Simulation summary

Task: estimate the SevenNet-l3i5 (machine-learned potential) result for Sr2RuGaN [P4/mmm].
Answer: isotropic shear modulus μ (Hill approximation) 20.72 GPa, Hill Young's modulus EH 54.39 GPa, stiffness matrix element C11 76.32 GPa, stiffness matrix element C12 11.54 GPa, stiffness matrix element C13 29.26 GPa and stiffness matrix element C33 192.4 GPa

Task: estimate the PBEsol result for HfTaNb [Imma] (on the lattice of HfTaW) (remark: doubtful).
Answer: intrinsic resistivity at 300 K 75 uOhm cm

Q: What does WC give for NbMoAgAl5 [Pmm2]?
A: The density of states within about 0.2 eV of the Fermi energy is 0.344 states/eV per atom.

As measured, Si (Fd-3m) has a volume of 20.02 Å³/atom (298 K, diffraction).
Q: What does PBEsol give for open-framework Si (Si24) [Cmcm]?
A: The mean atomic volume is 22 Å^3/atom.

Q: What does mBEEF give for LaCoAgSi2 [F222]?
A: The net magnetization is 0.3 μB per atom.

Q: What does PBEsol give for KZn2BO3Cl2 [R32] (biaxial ε∥ = +0.75%, (0001) plane)?
A: The energy difference ΔE with respect to the unstrained lattice is 0.775 meV/atom and the average in-plane stress (tensile positive) is 0.819 GPa.

Q: What does r²SCAN give for Ba2MgO3 [Immm] (remark: doubtful: two programs disagree under PBEsol)?
A: The mean atomic volume is 17 Å^3/atom.

Task: estimate the BLYP result for AuO [P42/mmc].
Answer: mean atomic volume 16 Å^3/atom

Q: What does HSE06 give for AgScIrPt [F-43m]?
A: The density of states within about 0.2 eV of the Fermi energy is 0.399 states/eV per atom and the ⟨vF⟩ is 7.027 10⁵ m/s.

Task: estimate the PBEsol result for ordered Pb2CdSe1.5Te1.5 [Cm].
Answer: bulk modulus B0 52 GPa

Task: estimate the PBEsol result for K2Bi2O5 [P1] (remark: doubtful).
Answer: density 5.400 g/cm^3, mean nearest-neighbour (NN) spacing 2.190 Å, lattice parameter a 5.845 Å and cell length b 6.090 Å

Q: What does r²SCAN give for Ag2InCl3 [Immm]?
A: The lattice parameter a is 3.971 Å, the cell length b is 5.495 Å, the cell parameter along the c axis is 14.03 Å, the density is 4.739 g/cm^3, the mean nearest-neighbour (NN) spacing is 2.734 Å and the average distance between Ag and its 5 nearest neighbours is 2.689 Å.

Task: estimate the PBEsol result for NbSi5C6 [P3m1].
Answer: ΔEf -0.1 eV per atom

Q: What does PET-MAD-S 1.6 (machine-learned potential) give for Al6PAs5 [P-4m2]?
A: The isotropic shear modulus μ (Hill approximation) is 41.10 GPa, the Hill Young's modulus EH is 103.0 GPa, the stiffness matrix element C11 is 133.1 GPa, the stiffness matrix element C12 is 24.83 GPa, the stiffness matrix element C13 is 51.21 GPa and the stiffness matrix element C33 is 106.0 GPa.

Q: What does HSE06 give for Ag5Cu3 [P4/mmm] (+1.5% uniaxial strain along [110], other dimensions held)?
A: The density of states within about 0.2 eV of the Fermi energy is 0.226 states/eV per atom, the energy difference ΔE with respect to the unstrained lattice is 1.564 meV/atom and the uniaxial stress σ (positive in tension) is 2.041 GPa.

Task: estimate the SCAN+rVV10 result for ScPt2Zn [I4/mmm] (-1.5% axial strain in the [100] direction).
Answer: mean atomic volume 15 Å^3/atom

Task: estimate the PBEsol result for ZrPdCu [I4mm].
Answer: mean atomic volume 16 Å^3/atom

Q: What does WC give for ZrAuAl [F-43m]?
A: The min. optical phonon freq. at Γ (imag. as negative) is 195.3 cm^-1.

Q: What does PBEsol give for CrRh4CuGa2 [P4/mmm] (P = 5 GPa)?
A: The calculated energy gap is 0.0 eV.

Task: estimate the r²SCAN result for Zn2SiO4 [I-42m] (at 12 GPa).
Answer: volume change -8.826 %

Q: What does vdW-DF-cx give for WInO4 [Cmmm] (+2% biaxial strain in the (001) plane)?
A: The density of states within about 0.2 eV of the Fermi energy is 0.205 states/eV per atom, the energy difference ΔE with respect to the unstrained lattice is 8.299 meV/atom and the average in-plane stress (tensile positive) is 5.381 GPa.

Task: estimate the RPA@r²SCAN result for RhIn2 [Fm-3m] (remark: doubtful: it includes the strain energy of another functional's geometry).
Answer: total-energy difference E − E_I4/mcm 63.49 meV/atom

Q: What does PBEsol give for La2Cu2I [P-6m2]?
A: The mean atomic volume is 26 Å^3/atom.

Q: What does PBEsol give for ordered NaSn0.5Ge0.5Cl3 [R3] (-0.5% axial strain in the [1-100] direction)?
A: The static k value is 11.